First-principles data

When BaFCl (space group P4/nmm) (-0.5% biaxial strain in the (100) plane) is calculated with GGA-PBEsol, the length of lattice vector c is 7.122 Å, the density ρ is 4.750 g/cm^3, the mean nearest-neighbour (NN) spacing is 2.791 Å, the minimum first-shell coordination distance d_min of F is 2.612 Å, the longest F bond length in the first coordination shell is 2.625 Å and the strain along the (100) plane normal is 0.429 %. Experimentally, unstrained BaFCl (tetragonal, P4/nmm) has a density of 4.51 g/cm³ (291 K). Experimentally, unstrained BaFCl (E01 type, P4/nmm) has a = 4.38, c = 7.23 Å (X-ray diffraction). We ran r2SCAN meta-GGA on Ga4Al2N3As3 (space group P3m1) (-1% biaxial strain in the (0001) plane) and found that its lattice parameter along the a axis is 3.563 Å, its length of lattice vector c is 17.63 Å, its density ρ is 5.138 g/cm^3, its mean nearest-neighbour (NN) spacing is 2.093 Å, its minimum first-shell coordination distance d_min of Ga is 1.941 Å and its longest Ga bond length in the first coordination shell is 2.409 Å. We ran GGA-PBE on spinel MgGa2O4 (space group Fd-3m) and found that its lattice parameter along the a axis is 8.457 Å, its density ρ is 5.002 g/cm^3, its mean nearest-neighbour (NN) spacing is 2.001 Å, its minimum first-shell coordination distance d_min of Ga is 2.026 Å and its longest Ga bond length in the first coordination shell is 2.026 Å. Experimentally, MgGa2O4 (Fd-3m) has a = 8.286 Å (spinel, single crystal) and a density of 5.33 g/cm³ (inverse spinel). We ran PBE0 on anatase titanium dioxide and found that its computed E_g^dir is 4.715 eV. Measurements on it find a smallest direct gap of 3.98 eV (anatase, experiment quoted from earlier work). When a sheet of SbNbSe4 (+1.5% biaxial strain in its plane) is calculated with PET-OMat-S (machine-learned potential), the E_strained − E_unstrained is 3.838 meV atom⁻¹ and the mean in-plane 2D stress (positive = tensile) is 0.941 N/m. We ran PET-OMat-S (machine-learned potential) on VMoSi₄ (space group Cmmm, No. 65) and found that its K_0 is 184 GPa. When alpha-lithium aluminate (space group R-3m, No. 166) (+1% uniaxial deformation along [0001], cell otherwise fixed) is calculated with HSE06@PBE, the computed band-gap energy is 8.27 eV. When M-type lutetium tantalate (space group C2/c, No. 15) (pressure: 5 GPa) is calculated with r2SCAN meta-GGA, the enthalpy with the P-4m2 phase taken as zero is -175.7 meV atom⁻¹. When Ge3SiO8 (space group P2) (+1.5% uniaxial strain along [100]) is calculated with GGA-PBE, the longest Si bond length in the first coordination shell is 1.866 Å and the ⟨ε_⊥⟩ is -0.371 %. We ran DFT-LDA on YLuTa₂O₈ (space group P2, No. 3) and found that its computed band-gap energy is 3.99 eV. When Hg₂SSe (space group P-4m2, No. 115) ((001) biaxial strain, ε = -0.5%) is calculated with PBEsol+D3, the E_strained − E_unstrained is 0.134 meV atom⁻¹ and the mean biaxial stress (tension positive) is -0.174 GPa. When NiCu3 (space group I4/mmm) is calculated with PET-OMat-S (machine-learned potential), the mean atomic volume is 11.5 A^3/atom. When BiTeCl (space group P63mc) (+1.6% biaxial strain in the (0001) plane, other dimensions held) is calculated with GW (G₀W₀@LDA), the computed band-gap energy is 1.68 eV. Experimentally, BiTeCl (P63mc) has a band gap of 0.77 eV (an absorption edge that doping may raise slightly, at 5 K, by infrared transmission, on thin flakes). When LaYNb₂O₈ (space group C2, No. 5) is calculated with WC, the m_e* is 1.23 m_e. When ZrNbSe4 (space group P-3m1) is calculated with PBE+D3(BJ), the density ρ is 6.197 g/cm^3, the mean nearest-neighbour (NN) spacing is 2.641 Å, the lattice parameter along the a axis is 3.579 Å, the length of lattice vector c is 12.08 Å and the avg. NN distance at the Nb site (6 neighbors) is 2.622 Å. We ran GGA-PBE on PbSnSSe (space group R3m, No. 160) ([1-100], [0001] shear strain component = +2.25%) (remark: doubtful: the gap is so narrow that the bands may be crossed or inverted) and found that its computed band-gap energy is 0.07 eV.